compound; space group; system; theory; remark; result; experimental value
InPt; C2/m, No. 12; -; r²SCAN; -; volume per atom 19 Å3/atom; -
LiNbO3-type FeScO3; R3c; -; r2SCAN+U; -; volume per atom 11 Å3/atom; -
CaRbAs; P4/nmm, No. 129; -; r2SCAN+rVV10; -; "crystal density 3.23 g/cm³; energy relative to competing phases -90 meV per atom; cohesive energy of the solid 3.08 eV atom⁻¹"; -
Sr2OF2; Pnma, No. 62; -; r2SCAN+rVV10; -; calculated minimum vertical gap between the valence and conduction bands 4.27 eV; -
TiBAsO6; P-1, No. 2; -; HSE; -; volume per atom 11 Å3/atom; -
Cu3Sr2NaAs3; P-62m, No. 189; -; r2SCAN+rVV10; -; "crystal density 5.23 g/cm³; cohesive energy of the solid 3.68 eV atom⁻¹; total DOS at the Fermi energy 0.175 per eV per atom"; -
Ba2SF2; P-3m1, No. 164; -; HSE; -; "calculated minimum vertical gap between the valence and conduction bands 4.63 eV; crystal density 4.58 g/cm³; energy relative to competing phases 17 meV per atom"; -
divanadium pentoxide; Cmcm, No. 63; -; r2SCAN+rVV10; -; total magnetic moment per atom 0.0 μB per atom; -
AuPdRbCl4; P-1, No. 2; -; r²SCAN; -; "crystal density 4.47 g/cm³; energy relative to competing phases 28 meV per atom; cohesive energy of the solid 2.96 eV atom⁻¹"; -
Ruddlesden-Popper Mn2Sr3O7; -; -; r²SCAN; -; "crystal density 5.59 g/cm³; energy relative to competing phases 9 meV per atom; cohesive energy of the solid 5.35 eV atom⁻¹"; -
PtCaSi; P213, No. 198; -; GGA-PBE; -; volume per atom 22 Å3/atom; -
LiNbO3-type lead nickelate; -; -; HSE; -; calculated electronic band gap 1.2 eV; -
EuAlB2O6; R-3, No. 148; -; the Hubbard-I limit (on PBEsol, with multiplets scaled to measurement); -; "Δ_CT (occupied bands → 4f states) 2.9 eV; valency of the lanthanide ion within Hubbard-I 3"; -
Cr12LaB6; C2/m, No. 12; -; r²SCAN; -; total magnetic moment per atom 0.0 μB per atom; -
thortveitite-type Sc2Ge2O7; C2/m; -; GGA-PBE; -; calculated minimum vertical gap between the valence and conduction bands 4.25 eV; -
CrSe; P4/nmm; -; GGA-PBEsol; the magnetic order is undecided; "max. atomic moment 0.36 Bohr magnetons; magnetisation μ_0M 0.11 T; absolute value of the spin polarization at E_F 71 %; energy of the lowest non-ferromagnetic order relative to the ferromagnetic state 0.0 meV per magnetic atom"; "CrSe (phase not stated): ordered moment = 2.9 μB (for Cr, in the basal plane, only the component perpendicular to c; non-collinear umbrella structure, total moment is larger, neutron diffraction)"
Ti2BaN2Se2; Immm, No. 71; -; GW (G0W0 from r2SCAN); -; calculated electronic band gap 1.0 eV; -
V2SiO7; P42/m, No. 84; -; r2SCAN+U; -; volume per atom 28 Å3/atom; -
Co7Fe4Mn4Si5; R3m, No. 160; -; r²SCAN; -; volume per atom 11 Å3/atom; -
GaCoTh; P-62m, No. 189; non-spin-polarized; r²SCAN; -; compression modulus 118 GPa; -
ScLaN2; P4/nmm, No. 129; -; HSE; -; volume per atom 16 Å3/atom; -
Ag3KS2; C2/m, No. 12; -; HSE; -; calculated electronic band gap 1.1 eV; -
LuFeO4H2; Cc, No. 9; -; r2SCAN+U; -; "max. AM spin splitting 0.26 eV; avg. altermagnetic splitting ΔE_avg 0.041 eV; stabilization energy of the best altermagnetic state over the best non-altermagnetic state 4.7 meV per magnetic atom"; -
α-MnS; Fm-3m; double counting: fixed, kelvin: 600; PBEsol+DMFT at 600 K with a fixed double counting, paramagnetic; -; "largest long-lived local moment along one axis in paramagnetic DMFT 4.5 Bohr magnetons; largest DMFT instantaneous local moment m_inst along the spin quantisation axis 4.56 Bohr magnetons"; -